Simulation summary

KFeSSe in #3, neutral selenium monovacancy, 32-atom host supercell; r2SCAN; mean radial displacement of the defect's first coordination shell (positive outward): 0.370 Å; maximum host-atom displacement: 0.392 Å
Sc₃Cu in #62, nickel substituting for copper, sublattice concentration 1/8; r2SCAN+rVV10; substitutional energy: -0.38 eV
Rb₂HOBr in #11; HSE06; a-axis lattice constant: 7.077 Å; lattice parameter b: 4.491 Å; cell parameter along the c axis: 8.990 Å; density: 3.276 g/cm3; mean nearest-neighbour distance: 2.158 Å; lattice angle β of the conventional cell: 108.1 deg; vs measured: a = 6.918, b = 4.483, c = 8.85 Å (single crystal, single-crystal X-ray diffraction, on the paper's own axes)
SiGeSb₂Se₆ in #146; r2SCAN+D3(BJ); average electron effective mass: 0.16 m₀
Sr₉In₃O₂ in #147, gallium substituting for indium (site 1 of 2), sublattice concentration 1/9; PET-MAD-S 1.6 (machine-learned potential); substitutional energy: 0.51 eV
portlandite (CaH₂O₂), neutral hydrogen monovacancy, 45-atom host supercell; r2SCAN; net spin magnetisation per cell: 1 μB; highest spin magnetic moment among all atomic sites: 0.887 μB
PtNi₃Al₄(100) surface in #139, thickness t = 10.3 Å; HISS (remark: doubtful: it includes the strain energy of another functional's geometry); surface energy γ: 1.71 J m⁻²
LaYAuZn in #99, neutral gold antisite on the yttrium site, 32-atom host supercell; r2SCAN; DOS within ~0.4 eV of E_F: 0.779 states/eV per atom
Ga₄Al₂P₃Sb₃ in #156, neutral gallium monovacancy (site 2 of 4), 36-atom cell, μ_i = μ_i(pure element); AM05 (remark: doubtful: it includes the strain energy of another functional's geometry); E_f: 1.54 eV
Mn₃B₄(100) surface in #71, thickness t = 5.8 Å; SevenNet-l3i5 (machine-learned potential); surface energy γ: 2.26 J m⁻²
SrCu₂Sn in #166; PBEsol; compression modulus: 56 GPa
Sr3CaSc2Ag8Ge6 in Fmm2; PBEsol; enthalpy of formation: -0.37 eV per atom
AcOH in #166, neutral actinium interstitial, 24-atom host supercell; PBEsol; maximum host-atom displacement: 0.284 Å
Hf5TiN5 in C2/m, (100) surface, 14.1 Å film; SCAN+rVV10; E_vac − E_F: 3.46 eV
NbRhCo₄ in #216, neutral cobalt monovacancy, 24-atom cell, μ_i = μ_i(pure element); vdW-DF2 (remark: doubtful: it includes the strain energy of another functional's geometry); E_f: 0.29 eV
Pt₆AuIn in #123, neutral platinum antisite on the indium site, 32-atom host supercell; PBEsol; DOS within ~0.4 eV of E_F: 0.940 states/eV per atom
Sc₄ZrAg₃ in #123, neutral zirconium monovacancy, 32-atom cell, μ_i = μ_i(pure element); HSE06 (remark: doubtful: it includes the strain energy of another functional's geometry); E_f: 2.76 eV
β-Ga2O3 in C2/m, Ca substituting for Ga (4-fold site), 1 in 12; MS1 (remark: doubtful: it includes the strain energy of another functional's geometry); substitutional energy: 1.08 eV
Mg₂Zn₃S₃Te₂(112̄0) surface in #160, thickness t = 4.1 Å; PBEsol; electron affinity χ: 3.03 eV
Nb₄Ni₃Pt in #42; PBEsol; atomic volume: 14.4 Å3/atom
HfZr₃CN₃ in #99, neutral zirconium antisite on the hafnium site, 32-atom host supercell; r2SCAN+SOC; DOS within ~0.4 eV of E_F: 0.283 states/eV per atom
InGaAsP in P1; PBEsol; atomic volume: 25.2 Å3/atom
Hf₂TaGe₂(100) surface in #127, thickness t = 10.3 Å; PBEsol; theoretical band gap E_g: 0.00 eV
Cs₂PdF₄ in #123, strontium substituting for cesium, sublattice concentration 1/8; r2SCAN; substitutional energy: -2.20 eV